{"formula": "InSbSe", "sg": "Pm", "case": "sheet, 2 layers", "xc": "r2SCAN+D3(BJ)", "hole effective mass (harmonic mean over directions) [m_0]": 1.645}
{"formula": "PdNb2S4Se2", "sg": "C2/m", "xc": "rev-vdW-DF2", "mean density of states in a window of roughly ±0.4 eV centred on EF [states/eV per atom]": 0.178}
{"formula": "(0 1 0) α-HGaO2 surface", "sg": "Pnma", "case": "5.9 Å film", "xc": "HSE12", "calculated VBM–CBM gap [eV]": 5.3, "lab value": "HGaO2 (Pnma): band gap = 4.9 eV (nanostructure, UV-vis absorption)"}
{"formula": "BaCaLaNbO6", "sg": "Cm", "xc": "SevenNet-0+D3(BJ) (machine-learned potential)", "ΔH_mix relative to Ba2LaNbO6 (C2/m) and Ca2LaNbO6 (C2/m) [meV/atom]": 17.64}